## rhombohedral ScZnInO4 in R3m, +1.5% biaxial strain in the (0001) plane
TPSS results
calculated smallest direct gap: 1.915 eV

## rhombohedral scandium orthoaluminate in R32, -1% uniaxial strain along [0001]
GLLB-SC results
calculated smallest direct gap: 7.711 eV

## monoclinic ordered Ga0.75Al0.25P in Cm, +1% biaxial strain in the (010) plane
HSE06@PBE results
calculated smallest direct gap: 2.522 eV

## trigonal Ba3SrNb2O9 in P-3m1
SCAN results
calculated smallest direct gap: 3.381 eV

## trigonal ordered Cd0.5Zn0.5S in P3m1, +1% biaxial strain in the (10-10) plane
HSE06@PBE results
calculated smallest direct gap: 2.227 eV

## orthorhombic ordered Hf0.25Zr0.25Ti0.5O2 in C222, -1.5% uniaxial strain along [010]
PBEsol results
calculated smallest direct gap: 2.188 eV

## PbSnAs2 in R3m, -0.8% biaxial strain in the (0001) plane
HSE06@PBE results
remark: doubtful: the step to a band edge, which was taken from another method's bands, may not hold here
calculated smallest direct gap: 0.871 eV

## wurtzite Si0.5Ge0.5
GW (G0W0@PBE) results
calculated smallest direct gap: 1.106 eV

## trigonal Ga2AlBAs4 in P3m1
r²SCAN+D3(BJ) results
calculated smallest direct gap: 0.243 eV

## cubic lithium fluoride in Fm-3m, +0.8% uniaxial strain along [001]
HSE06@PBE results
calculated smallest direct gap: 11.41 eV
experiment: unstrained LiF (NaCl structure, Fm-3m): band gap 13.6 eV

## rhombohedral Ga3PO7 in R3m
PBE results
calculated smallest direct gap: 3.095 eV

## YLuCl6, sheet, +0.75% biaxial strain in its plane
PBEsol results
calculated smallest direct gap: 5.165 eV

## FeSi-type osmium monosilicide, -1% biaxial strain in the (111) plane
GW (G0W0@PBE) results
calculated smallest direct gap: 0.852 eV
experiment: unstrained OsSi (cubic, P213): band gap 0.34 eV

## tetragonal PbSiS4 in P-4m2, on the lattice of GeSiS4
HSEsol results
calculated smallest direct gap: 1.622 eV

## wurtzite tin monocarbide, +0.75% biaxial strain in the (0001) plane
GW (G0W0@PBE) results
calculated smallest direct gap: 1.176 eV

## rock-salt InN in Fm-3m, on the lattice of ScN
HSE06 results
calculated smallest direct gap: 2.874 eV
experiment: unstrained InN (P63mc): band gap 0.7 eV (approximate)

## WZ aluminium arsenide, -1.5% biaxial strain in the (0001) plane
GW (G0W0@PBE) results
calculated smallest direct gap: 2.826 eV
experiment: unstrained AlAs (F-43m): smallest direct gap 3.13 eV (Γ point)

## monoclinic magnesium metasilicate in C2/m, +4.5% biaxial strain in the (001) plane
PBEsol results
calculated smallest direct gap: 4.046 eV
experiment: unstrained MgSiO3 (enstatite, Pbca): band gap 8.8 eV (300 K, normal-incidence specular reflectance)

## rutile germanium oxide in P42/mnm, started as Pnnm
PW91 results
calculated smallest direct gap: 1.458 eV
experiment: band gap 4.6 eV (rutile)

## InGaAl2N4 in Cm, -1.2% uniaxial strain along [010]
PBEsol results
calculated smallest direct gap: 1.795 eV

## ferroelectric LiNbO3 in R3c, +1% uniaxial strain along [1-100]
HSE06@PBE results
calculated smallest direct gap: 5.435 eV
experiment: unstrained LiNbO3 (R3c): smallest direct gap 4.0 eV (single crystal, 298 K, direct transition)

## half-Heusler ZrCoAs
GW (G0W0@PBEsol) results
calculated smallest direct gap: 2.050 eV

## monoclinic InGa5N6 in Cm, +2% uniaxial strain along [100]
PBE0@PBE results
calculated smallest direct gap: 2.973 eV

## orthorhombic indium(II) sulfide, +1.5% shear strain between [100] and [001]
HSE06@PBE results
calculated smallest direct gap: 2.284 eV
experiment: unstrained InS (Pnnm): smallest direct gap 2.45 eV (single crystal, 290 K, electroreflectance)